At the DFT-r2SCAN level, perovskite KNiF3 [Pm-3m] shows an isotropic shear modulus of 45.6 GPa, a Young's modulus (isotropic average) of 116 GPa, an effective isotropic Poisson ratio of 0.275, a C11 of 164 GPa, a C12 of 46.7 GPa and a C13 of 46.7 GPa. As measured, it has a shear modulus of 45.6 GPa (perovskite, 298 K, Hill average of measured single-crystal constants, ultrasonic pulse) and a Poisson's ratio of 0.273 (perovskite, 298 K, Hill average of measured single-crystal constants, ultrasonic pulse). According to r²SCAN-L, D022 VAl₃ [#139] has a magnetic moment per atom of 0.0 μB per atom. According to G0W0 and the Bethe-Salpeter equation, for the lowest exciton, which may be dark or indirect, Rb₅Li₆B₁₁O₂₂ [#5] (with r2SCAN cell and atomic positions) (remark: estimated for the indirect exciton, with the direct one at 6.90 eV) has a calculated optical gap E_opt of 6.72 eV. According to an optimally tuned hybrid with spin-orbit coupling, Tl3AsS4 [Pnma] (on the r2SCAN+rVV10 structure) has a calculated E_gap of 2.3 eV. Experimentally, it has a band gap of 1.8 eV. At the PBE+U level, nichromite (NiCr₂O₄) (remark: in the listed cell's axes, as a mean over any domains of the calculated Imma structure) shows a C11 of 234 GPa, a C12 of 142 GPa, a C13 of 142 GPa, a C33 of 234 GPa, a C44 of 71.2 GPa and a C66 of 71.2 GPa. As measured, it has a C11 of 252 GPa (spinel), a C12 of 140 GPa (spinel) and a C44 of 83.5 GPa (spinel). At the r²SCAN+D3 level, V₂GeC MAX phase (remark: without LO-TO splitting) shows a highest Γ-point phonon frequency of 676 cm^-1. According to DFT (LDA), Sc₃CrO₆ [#148] has an atomic volume of 11 A^3/atom. At the DFT (LDA) level, Ca₃Al₂Si₃O₁₂ garnet shows a ΔHf of -3.4 eV per atom. Measurements on Ca3Al2Si3O12 (Ia-3d) find a formation enthalpy of -6642.9 kJ/mol, or -3.4425 eV/atom (grossular, 298 K). According to revTPSS, witherite (BaCO3) [Pnma] has a calculated smallest direct gap of 4.76 eV. At the DFT-PBE level, Ca₅(BO₃)₃F [#8] shows a calculated smallest direct gap of 4.27 eV. At the HSE06+D3 level, LiV₃O₈ [#11] shows an atomic volume of 11 A^3/atom. Experimentally, it has a volume of 11.48 Å³/atom (diffraction). According to RPBE, CaBi₂ [#63] has a ΔHf of -0.5 eV per atom. According to vdW-DF3-opt2, zircon-type LuPO₄ [#141] has a C33 of 378 GPa, a C44 of 82.1 GPa and a C66 of 22.6 GPa. Experimentally, it has a C33 of 382 GPa (Brillouin scattering), a C44 of 84.6 GPa (Brillouin scattering) and a C66 of 21.7 GPa (Brillouin scattering). At the BLYP level, HfNiSn half-Heusler shows a ΔHf of -0.6 eV per atom. At the DFT-HSE06 level, Tl₂Hg₃S₄ [#15] shows a ΔHf of -0.3 eV per atom. At the an optimally tuned hybrid with spin-orbit coupling level, BiTaO₄ [#52] (with r2SCAN cell and atomic positions) shows a calculated E_gap of 4.6 eV. Measurements on BiTaO4 (phase not stated) find a band gap of 2.7 eV. At the DFT-HSE06 level, Hg₃AsS₄Br [#186] (with r2SCAN cell and atomic positions) shows a calculated smallest direct gap of 2.60 eV. At the optB86b-vdW level, δ′-LiAl₃ [#221] shows an isotropic shear modulus of 43.5 GPa, a Young's modulus (isotropic average) of 106 GPa, an effective isotropic Poisson ratio of 0.224, a C11 of 134 GPa, a C12 of 29.5 GPa and a C13 of 29.5 GPa. According to QSGW with the vertex, sillenite Bi₁₂TiO₂₀ (with r2SCAN cell and atomic positions) has a calculated E_gap of 4.4 eV. In the lab, it shows a band gap of 3.1 eV (optical absorption edge). At the HSEsol level, Ca₁₂Al₁₄O₃₃ [#82] shows an atomic volume of 14 A^3/atom. At the G0W0@r²SCAN, plus r²SCAN's shift by spin-orbit coupling level, Li₂ZnGe [#216] (with r2SCAN cell and atomic positions) shows a calculated E_gap of 0.4 eV. According to RPBE, U₃Si [#140] has a U spin moment of 0.00 Bohr magnetons. At the r²SCANh level, NaCl-type LiH shows a C33 of 84.1 GPa, a C44 of 52.1 GPa and a C66 of 52.1 GPa. Experimentally, it has a C44 of 46.2 GPa (NaCl type, single crystal, 298 K, 7Li isotope, ultrasonic). At the PBE0 level, C14 ScFe₂ [#194] shows a Sc spin moment of 0.84 Bohr magnetons and a Fe spin moment of 2.98 Bohr magnetons.